First-principles data

zircon-type VGdO₄; revPBE; cell volume per atom: 14.4 Å³ per atom [experimental value: volume = 13.63 Å³/atom (diffraction)]
rutile CoF₂; PBE+U; cell volume per atom: 12.3 Å³ per atom [experimental value: volume = 11.69 Å³/atom (diffraction)]
NaInO2 (R-3m); revPBE+D3; cell volume per atom: 12.5 Å³ per atom
orthorhombic BeSiN₂, on the r2SCAN structure; AFQMC (remark: in a supercell of 16 atoms, carried to the infinite crystal by the RPA); cell volume per atom: 8.4 Å³ per atom [experimental value: volume = 8.36 Å³/atom (diffraction)]
tetragonal AgTlTe₂ (I4̄m2); r2SCAN; cell volume per atom: 29.9 Å³ per atom [experimental value: volume = 29.23 Å³/atom (diffraction)]
RbPb2Br5 (I4/mcm); vdW-DF2; cell volume per atom: 35.7 Å³ per atom [experimental value: volume = 32.05 Å³/atom (diffraction)]
Sm2Mn3Sb4S12 (C2/m); LAK; cell volume per atom: 23.8 Å³ per atom [experimental value: volume = 22.05 Å³/atom (293 K, diffraction)]
cubic Laves phase Pt₂Ho; PBE0; cell volume per atom: 18.3 Å³ per atom [experimental value: volume = 18.19 Å³/atom (diffraction)]
TiN; r2SCAN; cell volume per atom: 9.5 Å³ per atom [experimental value: volume = 9.49 Å³/atom (diffraction)]
cubic Al₂Gd (Fd3̄m); B3LYP; cell volume per atom: 21.1 Å³ per atom
epsilon-TeI₄; rev-vdW-DF2; cell volume per atom: 41.7 Å³ per atom
hexagonal V₂CAs (P6₃/mmc); LDA; cell volume per atom: 11.3 Å³ per atom
orthorhombic Re₂O₇ (P2₁2₁2₁); MACE-MPA-0 (a learned potential that was trained on PBE), at its own relaxed structure and not DFT's; cell volume per atom: 17.8 Å³ per atom [experimental value: volume = 14.38 Å³/atom (diffraction)]
CdI2-type TiCl₂ (P3̄m1); PBEsol; cell volume per atom: 20.3 Å³ per atom
TeCl4 (C2/c); RPBE (remark: it relaxed far from the starting structure); cell volume per atom: 46.2 Å³ per atom [experimental value: volume = 29.59 Å³/atom (173 K, diffraction)]
cristobalite-like BPO₄; optB86b-vdW; cell volume per atom: 10.4 Å³ per atom [experimental value: volume = 10.38 Å³/atom (diffraction)]